Calculated properties

zinc-blende SiGe (F-43m), biaxially strained by -1% in the (001) plane
functional: LDA
conduction-band effective mass: 0.25 mₑ

KYS2 (R-3m)
functional: PBEsol
a-axis length: 3.991 angstrom
c-axis lattice parameter: 21.71 angstrom
ρ: 3.196 g cm⁻³
average distance from each atom to its closest neighbor: 2.839 angstrom
experiment: a = 4.022, c = 21.85 Å (α-NaFeO2 type)

half-Heusler lithium zinc arsenide (F-43m)
functional: PBEsol
Poisson's ratio (Voigt–Reuss–Hill average): 0.207
polycrystalline longitudinal elastic wave velocity v_l: 4.975 km/s
S-wave velocity of the polycrystalline material: 3.023 km/s
elastic Debye temperature θ_D: 387.0 K

Ca3NSb (Pm-3m)
functional: HSE06
calculated lowest direct band-gap energy E_dir: 1.123 eV

NbIr (Pmma), using the WIr cell parameters
functional: PBEsol+SOC
calculated electronic band gap: 0.00 eV
experiment: unstrained NbIr (phase not stated): band gap = 0 eV (a metal, no gap)

W2AgPt (Pmm2)
functional: PBEsol
compression modulus: 272 GPa

B2 RuGa (Pm-3m), under an applied pressure of 6 GPa
functional: PBEsol
density of states N(E) averaged over approximately E_F ± 0.2 eV: 0.855 states/eV per atom
mean Fermi speed: 4.957 10⁵ m/s
free-carrier plasma energy averaged over all directions: 7.676 eV
⟨ρλ⟩ (orientational average): 5.631 10⁻¹⁶ Ω m²

Sn3Ge5 (P-43m)
functional: PBEsol
Vickers hardness H_V from an empirical formula: 5.069 GPa
polycrystalline longitudinal elastic wave velocity v_l: 4.260 km/s
S-wave velocity of the polycrystalline material: 2.468 km/s
elastic Debye temperature θ_D: 271.5 K

wurtzite ZnO (P63mc), +1% uniaxial strain along [0001]
functional: PBEsol
lowest optical phonon frequency at Γ (imaginary shown as negative): 94.78 cm-1
lattice thermal conductivity (κ_xx + κ_yy + κ_zz)/3 at room temperature: 48.20 W m⁻¹ K⁻¹
κ_L (⊥ c, 300 K): 45.81 W m⁻¹ K⁻¹
lattice thermal conductivity in the c direction at room temperature: 52.97 W m⁻¹ K⁻¹
isotropic average of the lattice thermal conductivity tensor at room temperature in the absence of isotopic disorder: 53.55 W m⁻¹ K⁻¹
experiment: unstrained ZnO (P63mc): thermal conductivity = 55 W/(m K) (along c, 295 K, time-domain thermoreflectance); unstrained ZnO (wurtzite, P63mc): thermal conductivity = 60 W/(m K) (300 K), thermal conductivity = 60 W/(m K) (in the basal plane)

B2 ruthenium monosilicide
functional: PET-OMat-S (machine-learned potential)
volume: 12.7 Å³/atom

rhombohedral lanthanum gallate
functional: PBEsol
remark: doubtful
directionally averaged hole effective mass (harmonic mean): 1.278 mₑ

Al3BP4 (P-43m)
functional: WC
calculated electronic band gap: 0.99 eV